First-principles data

the barium mercury sulfide BaHgS2 in Pmc21 was studied in r²SCANh, where its volume per atom equals 28.4 A^3/atom. In the lab, it shows a volume of 27.86 Å³/atom (296 K, diffraction). F2Mg3O4Si norbergite was studied in r²SCAN, where its ΔHf equals -3.32 eV/atom. Within PBEsol+DMFT at 600 K with a fixed double counting, Fe6Ge2Si in P-62m is found to have a spectral weight on magnetic ions normalised to the total at the poorer edge of the DMFT energy gap, assigned 0 if there is no gap or a broad band sets it of 0.00 % and an average long-lived magnetic moment of the Fe atoms from DMFT of 1.52 μB. The (100) facet of intermetallic FePd5 in Cmmm was studied in r²SCAN, where its surface energy γ equals 1.80 J m-2. BaP3 in C2/m was studied in AFQMC on cohesion (with the RPA's size correction), where its E_coh (AFQMC) equals 3.91 eV/atom and its ratio of the correlation contribution to the total cohesive energy equals 50.5 %. the niobium sulfide Nb3S2 in I4/mmm was studied in r²SCAN+rVV10, where its shear elastic modulus equals 65 GPa and its elastic modulus equals 154 GPa. Within r²SCAN+U, olivine-type CaGeMnO4 is found to have a bulk modulus B of 104 GPa. Within r²SCAN, intermetallic HoFe2Al in R-3m is found to have a density ρ of 7.80 g cm⁻³, a decomposition energy (negative if stable) of 31 meV per atom and a Fermi-level density of states of 0.61 per eV per atom.